Compound; Space group; Theory; Cell volume per atom [A^3/atom]; expt.
In2AlBAs4; Pmm2; PBEsol; 23.2; -
α-Sn; -; PET-OMAD-S (machine-learned potential); 34.8; volume = 34.19 Å³/atom (diffraction)
Ru2GeSi; P21; PET-OMAD-S+D3(BJ) (machine-learned potential); 13.0; -
In2GaAlSbAs3; Pmm2; PET-OMat-S (machine-learned potential); 28.0; -
AuAgSn2; P-3m1; PET-MAD-S 1.6 (machine-learned potential); 23.2; -
La3Rh3Sn2Sb; Amm2; MACE-MPA-0 (machine-learned potential); 23.3; -
HfWO4; Pmn21; r2SCAN; 11.9; -
HfTiGe2O8; I-4m2; PBE; 11.3; -
Sr2Pd3Pt; R-3m; r2SCAN; 20.2; -
SiGe; Cm; PET-MAD-S 1.6 (machine-learned potential); 21.4; -
C1b MnPtSb; -; PBEsol; 19.3; volume = 19.96 Å³/atom (diffraction)
Ga4Te2SeS; P3m1; PBE+D3(BJ); 26.5; -
petedunnite (CaZnSi2O6); -; rigid-ion Morse (force field); 11.1; volume = 11.18 Å³/atom (diffraction)
wurtzite BP; -; PET-OMAD-S (machine-learned potential); 11.6; BP (F-43m): volume = 11.77 Å³/atom (diffraction)
In2GaAlAsP3; Cm; GFN1-xTB (tight binding); 23.7; -
CaZn2AsSb; P3m1; PBEsol; 22.6; -
geikielite (MgTiO3); -; SevenNet-l3i5 (machine-learned potential); 10.5; volume = 10.25 Å³/atom (diffraction)
Ba4Cl3F5; Pm; PBEsol; 23.0; -
L12 Pd3Au; Pm-3m; PBE; 16.0; -
SrPbTi2O6; I-42m; PBEsol; 11.9; -
WSnS4; Imma; PET-OMAD-S (machine-learned potential); 22.2; -
GaAl2P3; P3m1; PBEsol; 20.3; -
ScCoSn; Fmmm; PBEsol; 17.2; -
γ-TiCu; -; PBE; 14.4; volume = 14.22 Å³/atom (diffraction)